(OF<sub>2</sub>)(PF<sub>5</sub>) (#12)
functional: HSE06
computed least direct gap: 6.11 eV

delafossite LaCuO<sub>2</sub> (#166)
functional: HSEsol
computed least direct gap: 3.91 eV
density: 5.52 g/cm³
energy above competing phases: -7 meV/atom

Cs5KTi2O7 (P-1, triclinic)
functional: HSE06
computed least direct gap: 4.93 eV
computed band gap with spin-orbit coupling: 4.92 eV

nitrogen(III) fluoride (#198)
functional: HSE06
computed least direct gap: 9.34 eV

HfTi<sub>2</sub>O<sub>6</sub> (#60)
functional: HSE06
computed least direct gap: 4.87 eV

Sr<sub>2</sub>SnAsF<sub>3</sub> (#156)
functional: HSE06
computed least direct gap: 2.40 eV

BaPbLa<sub>2</sub>Ga<sub>2</sub>O<sub>8</sub> (#4)
functional: HSE06
computed least direct gap: 5.07 eV
computed band gap with spin-orbit coupling: 4.60 eV

niningerite (magnesium sulphide)
functional: r2SCAN+U+rVV10
computed least direct gap: 4.67 eV

Rb4NaLu3Ta2O12 (P2)
functional: r2SCANh
computed least direct gap: 5.06 eV
density: 6.51 g/cm³
energy above competing phases: 46 meV/atom

BaTa<sub>2</sub>Si<sub>4</sub>O<sub>14</sub> (#35)
functional: HSE06
computed least direct gap: 5.65 eV

CsCuZnTiSe<sub>4</sub> (#3)
functional: HSEsol
computed least direct gap: 2.55 eV
computed band gap with spin-orbit coupling: 2.51 eV
density: 4.23 g/cm³
energy above competing phases: 29 meV/atom

Rb2MoO4 (C2/m)
functional: HSE06
computed least direct gap: 6.10 eV
computed band gap with spin-orbit coupling: 5.97 eV

molybdenum sesquioxide (#167)
functional: HSE06
computed least direct gap: 0.39 eV
density: 7.42 g/cm³

DyBi<sub>2</sub>O<sub>4</sub>Cl (#123)
functional: HSE06
remark: 4f levels left out
computed least direct gap: 2.84 eV

Ca<sub>3</sub>Bi<sub>2</sub>Te<sub>6</sub> (#10)
functional: HSE06
computed least direct gap: 1.67 eV

B3 beryllium selenide
functional: HSE06
computed least direct gap: 5.37 eV
computed band gap with spin-orbit coupling: 3.34 eV
experiment: smallest direct gap 5.5 eV (zincblende, direct gap at zone centre), band gap 4.2 eV

ZnAl2GeSb4 (P2221)
functional: HSE06
computed least direct gap: 0.72 eV

monazite-type calcium sulphate
functional: HSE06
computed least direct gap: 8.49 eV

Ge<sub>2</sub>As<sub>2</sub>Te<sub>5</sub> (#156)
functional: HSE06
computed least direct gap: 0.12 eV

OsAs<sub>4</sub> (#14)
functional: HSE06
computed least direct gap: 0.86 eV

Cs<sub>2</sub>CdGeSe<sub>4</sub> (#121)
functional: HSE06
computed least direct gap: 2.95 eV

AgZn<sub>2</sub>AlS<sub>4</sub> (#31)
functional: HSE06+D3
computed least direct gap: 3.41 eV
density: 4.11 g/cm³
energy above competing phases: 9 meV/atom

rhombohedral Ba<sub>2</sub>BiTaO<sub>6</sub>
functional: HSE06
computed least direct gap: 3.65 eV
computed band gap with spin-orbit coupling: 2.98 eV
experiment: Ba2BiTaO6 (R-3): band gap 3.2 eV (film, 40 nm, optical absorption)

ZnGe<sub>7</sub>As<sub>2</sub> (#119)
functional: HSE06
computed least direct gap: 0.16 eV

YSiTe3 (R-3)
functional: HSE06
computed least direct gap: 1.83 eV

K<sub>2</sub>Sn<sub>2</sub>O<sub>3</sub> (#59)
functional: HSE06
computed least direct gap: 1.76 eV

Ag<sub>2</sub>AuGe<sub>2</sub>Si<sub>3</sub>P<sub>6</sub> (#8)
functional: HSE06
computed least direct gap: 0.90 eV

Ag<sub>3</sub>PbGe<sub>4</sub>P<sub>6</sub> (#42)
functional: HSE06
computed least direct gap: 0.96 eV

Li<sub>5</sub>GaN<sub>4</sub> (#119)
functional: r2SCAN
computed least direct gap: 1.77 eV

Tl<sub>2</sub>LuSc<sub>5</sub>Te<sub>10</sub> (#6)
functional: HSE06
computed least direct gap: 1.18 eV
computed band gap with spin-orbit coupling: 0.90 eV
density: 5.88 g/cm³
energy above competing phases: 7 meV/atom

SiBCP (#156)
functional: HSE06
computed least direct gap: 3.44 eV

LaAgHf<sub>2</sub>N<sub>4</sub> (#164)
functional: r2SCAN
computed least direct gap: 1.68 eV